First-principles data

GW (G0W0 from PBE) gives ordered WSe₀.₅Te₁.₅ (P3m1) (uniaxial ε_[11-20] = +2.4%, ε_⊥ = 0) a calculated band gap of 0.93 eV.

r²SCAN predicts that Al2PBi (R-3m) (on the lattice of Al2PSb) has a calculated band gap of 0.00 eV.

r2SCAN+rVV10 predicts that NiRuGe₂ (Pmn2₁) ((010) biaxial strain, ε = -3%) has a calculated band gap of 0.00 eV.

HSE gives Pb₂SbF (P4/mmm) a calculated band gap of 0.00 eV.

HSE06@PBE gives orthorhombic ZnGeN₂ a calculated band gap of 3.27 eV. As measured, it has a band gap of 3.4 eV (beta-NaFeO2-type orthorhombic, powder, UV-vis diffuse reflectance).

GW (G0W0 from PBE) predicts that wurtzite GaN (P63mc) (+4.5% biaxial strain in the (0001) plane, other dimensions held) has a calculated band gap of 1.65 eV. In experiments on unstrained GaN (P63mc), the band gap is 3.4 eV (bulk).

r2SCAN+rVV10 predicts that ordered W₀.₅Mo₀.₅S₁.₅Te₀.₅ (P3m1) has a calculated band gap of 0.60 eV.

BLYP gives ε-Cu3Sn (Pmmn) (-3% uniaxial strain along [001]) a calculated band gap of 0.00 eV. In the lab, unstrained Cu3Sn (phase not stated) shows a band gap of 0 eV (a metal, no gap).

r²SCAN gives cubic MoBaO₃ (pressure: 10 GPa) a calculated band gap of 0.00 eV.

DFT-LDA gives Ba2MgCl4I2 (I4/mmm) (at 1 GPa) a calculated band gap of 3.33 eV.

GGA-PBE gives Ni₄PtPdMn₂ (Pmm2) a calculated band gap of 0.00 eV.

DFT-LDA gives Ag₂Na₃ (P4/mmm) (pressure: 1 GPa) a calculated band gap of 0.00 eV.

PBE0@PBE gives ordered Mg₀.₅Zn₀.₅Se (P6₃mc) (+3.6% (0001) biaxial strain, out-of-plane dimension fixed) a calculated band gap of 3.12 eV.

r2SCAN0 gives ordered Ba₀.₅Sr₀.₅HfO₃ (P4/mmm) (P4/mmm-type order, 33% pairs of dissimilar atoms) a calculated band gap of 6.21 eV.

PBE0@PBE gives ordered Ba₀.₅Sr₀.₅ZrO₃ (P4/mmm) ((001) biaxial strain, ε = +2.4%) a calculated band gap of 5.63 eV.

HSE06@PBE gives ordered Cs₀.₅Rb₀.₅F (R-3m) a calculated band gap of 7.37 eV.